With r²SCAN, we obtain for the (001) face of Hf4N8Zr3 (C2/m, monoclinic) a surface energy per unit area of 1.56 J/m2.
Calculations on MgTe4Zn3 (I-42m, tetragonal) with HSE yield a calculated bandgap energy of 2.39 eV. When MgTe4Zn3 (alloy, F-43m) is measured, the band gap is 2.4 eV (UV-vis-NIR transmittance).
With phonons alone in r2SCAN, at 300 K, we obtain for BaCu (P63/mmc) an electronic mean free path ℓ at T = 300 K from r²SCAN, with any spin–orbit coupling correction included of 11.0 nm and an intrinsic (phonon-limited) resistivity ρ_e-ph at T = 300 K (r²SCAN plus SOC correction, if any) of 32.28 uOhm cm.
With r²SCAN, we obtain for the (001) face of O5Rb4Ru (C2, monoclinic) a surface energy per unit area of 0.33 J/m2.
Calculations on Fe5Pd7 (C2/m, monoclinic) with r²SCAN yield a shear modulus of 55 GPa and an elastic modulus (E) of 150 GPa.
Calculations on the (102) face of BBe3Co4 (P4/mmm, tetragonal) with GGA-PBEsol yield a surface energy per unit area of 3.06 J/m2.
With Boltzmann equation in r2SCAN, we obtain for BaCoTeO6 (P312) a coherence fraction κ_C/(κ_P + κ_C) at 300 K from r2SCAN BTE calculations of 13.11 % and an average phonon broadening relative to mode frequency at 300 K from the BTE with the r2SCAN functional of 5.14 %.
Calculations on CdMg3Se4 (P-43m, cubic) (bands: hse06, direction: fastest, kelvin: 300, field: 100, length: 50, screening: 0.131) with ensemble Monte Carlo (on r2SCAN's valleys corrected by HSE06, with an input set by hand) (remark: with an input chosen by hand) yield an electron ⟨v⟩ over the first 50 nm travelled at F = 100 kV/cm of 1.45 10⁷ cm/s and a longitudinal electron mobility (∥ E, Monte Carlo) of 220 cm² V⁻¹ s⁻¹.